Simulation summary

We ran GGA-PBE on Fe3 Ni1 Pt1 (P4mm, #99) and found that its net moment is 1.79 μB/atom.
When La3Ti2AlO9 (P4/mmm) (at 16 GPa) is calculated with GGA-PBE, the density of states within about 0.4 eV of the Fermi level is 0.247 states/eV per atom.
When In1 N2 Y1 (P4/mmm, #123) (P = 3 GPa) is calculated with GGA-PBEsol, the calculated band gap is 0.00 eV.
We ran GGA-PBE on As2 Fe1 Mo1 (Pmn2$_1$, #31) (-4.5% (100) biaxial strain, out-of-plane dimension fixed) and found that its density of states within about 0.2 eV of the Fermi level is 0.496 states/eV per atom, its spin polarisation near the Fermi level is -56.03 %, its largest spin moment on one atom is 1.718 μB, its energy relative to the unstrained cell is 78.74 meV/atom and its mean in-plane stress, positive in tension is -20.35 GPa.
When Al4 Cl7 (R$\bar{3}$m, #166) (P = 4 GPa) is calculated with r²SCAN, the lattice constant a is 6.569 Å, the lattice constant c is 40.43 Å, the density is 2.348 g/cm³, the mean distance to the nearest neighbour is 2.341 Å and the mean distance from the Al site to its first shell of neighbours is 2.612 Å.
We ran MACE-MPA-0 (machine-learned potential) on Cs1 P2 Sc2 (I4/mmm, #139) (remark: doubtful: it relaxed to a cell whose proportions differ from the given one's by over 8%) and found that its shear modulus (Hill average) is 12.99 GPa, its Young's modulus (Hill average) is 33.85 GPa, its elastic constant C11 is 53.92 GPa, its elastic constant C12 is 29.96 GPa, its elastic constant C13 is 15.11 GPa and its elastic constant C33 is 38.71 GPa.
When Cd4 Se1 Te3 (Cm, #8) (+2.4% (100) biaxial strain, out-of-plane dimension fixed) is calculated with PW91, the mean electron mass is 0.04 m_e.
We ran SCAN on SbBAs2 (P3m1) and found that its density of states within about 0.4 eV of the Fermi level is 0.267 states/eV per atom.
When Cd1 S2 Se1 Te1 Zn3 (Cm, #8) (+1.5% (001) biaxial strain, out-of-plane dimension fixed) is calculated with PET-OMAD-S (machine-learned potential), the energy relative to the unstrained cell is 4.326 meV/atom and the mean in-plane stress, positive in tension is 1.922 GPa.
When zirconium silicate (ZrSiO$_4$) (Cmmm, #65) is calculated with SevenNet-l3i5+D3(BJ) (machine-learned potential), the volume is 10.5 Å³/atom. In the lab, ZrSiO4 (I41/amd) shows a volume of 10.95 Å³/atom (diffraction).
When SnMoS2Se2 (P3m1) is calculated with rVV10, the volume is 22.3 Å³/atom.
We ran GGA-PBEsol on Mo1 Nb1 O5 (Amm2, #38) (+2.4% (001) biaxial strain, out-of-plane dimension fixed) and found that its mean distance to the nearest neighbour is 1.931 Å, its shortest distance from Nb to its first shell of neighbours is 1.835 Å and its longest distance from Nb to its first shell of neighbours is 2.042 Å.
We ran GGA-PBE on Ta1 W3 (Ama2, #40) and found that its density of states within about 0.2 eV of the Fermi level is 0.647 states/eV per atom.
We ran MACE-MPA-0+D3(BJ) (machine-learned potential) on Ba3 O9 Sn1 Ti2 (Amm2, #38) (remark: without LO-TO splitting) and found that its top optical phonon is 701 cm-1.
We ran PBE+U on Al2 Cr2 Hg1 O7 (C2/c, #15) and found that its net moment is 0.50 μB/atom.
We ran GGA-PBE on tricobalt tetrasulfide (Co$_3$S$_4$) (Fd$\bar{3}$m, #227) ((001) plane strained biaxially by +1%) and found that its calculated band gap is 0.00 eV.
We ran MACE-MPA-0 (machine-learned potential) on rutile zinc fluoride and found that its volume is 12.3 Å³/atom. Experimentally, it has a volume of 11.56 Å³/atom (293 K, diffraction).
When tetragonal silver tetraiodomercurate ((001) plane strained biaxially by +2.4%) is calculated with GGA-PBEsol, the lowest optical phonon at the zone centre (negative if imaginary) is 27.99 cm⁻¹.
We ran GLLB-SC on Al1 As4 Ga3 (Pmm2, #25) and found that its calculated band gap is 1.50 eV. Experiment gives Ga0.75Al0.25As (alloy, F-43m) a band gap of 1.81 eV (film, 300 K, direct, reflectivity).
We ran GGA-PBEsol on Sc2LuAlO6 (P-6m2) and found that its hole mass (harmonic mean over directions) is 1.148 m_e.
When O6 S1 Sn3 (Cmcm, #63) (P = 2 GPa) is calculated with LDA, the volume is 15.1 Å³/atom.
We ran MS2 on Mo2 S1 Se3 (P3m1, #156) (remark: doubtful: it includes the strain energy of another functional's geometry) and found that its energy relative to the P-6m2 order is -1.793 meV/atom.
We ran GW (G0W0 from PBE) on Al2 Ga1 In1 N4 (P$\bar{4}$2m, #111) ((001) plane strained biaxially by +1%) and found that its calculated smallest direct gap is 3.039 eV.
We ran GGA-PBEsol on hafnium titanate (HfTiO$_4$) (C2, #5) ((001) plane strained biaxially by -1%) and found that its energy relative to the unstrained cell is 1.827 meV/atom and its mean in-plane stress, positive in tension is -2.187 GPa.
We ran PBE0@PBE on Be1 P1 S4 Y3 (P$\bar{4}$3m, #215) ((001) plane strained biaxially by -3%) and found that its calculated smallest direct gap is 3.104 eV.
When K3CrF7 (P4/mbm) (-1.5% uniaxial strain along [100]) is calculated with GGA-PBE, the lattice constant c is 5.642 Å, the density is 2.769 g/cm³, the mean distance to the nearest neighbour is 2.172 Å, the shortest distance from Cr to its first shell of neighbours is 1.828 Å, the longest distance from Cr to its first shell of neighbours is 1.879 Å and the mean transverse strain is 0.631 %.
When GeSiCSn (Pmm2) is calculated with rSCAN (remark: doubtful: it includes the strain energy of another functional's geometry), the energy of formation is 0.45 eV/atom.
When Li5SbO5 (C2/m) (+3% uniaxial strain along [001]) is calculated with PBE+D3, the mean electron mass is 0.54 m_e.
We ran GGA-PBE on Ag1 Cl2 Cu1 (P3m1, #156) (remark: without LO-TO splitting) and found that its top optical phonon is 238 cm-1.
We ran PET-OMAD-S (machine-learned potential) on α-alane (aluminum hydride) (ε_[0001] = -1%, uniaxial) and found that its lowest optical phonon at the zone centre (negative if imaginary) is 282.1 cm⁻¹.
We ran GGA-PBEsol on B2 Co3 Pd1 (Fmm2, #42) and found that its density of states within about 0.2 eV of the Fermi level is 1.166 states/eV per atom, its spin polarisation near the Fermi level is -55.64 % and its largest spin moment on one atom is 0.914 μB.
We ran PBEsol+SOC on Au1 Sn2 (Fm$\bar{3}$m, #225) (remark: doubtful) and found that its mean Fermi velocity is 8.750 10⁵ m/s.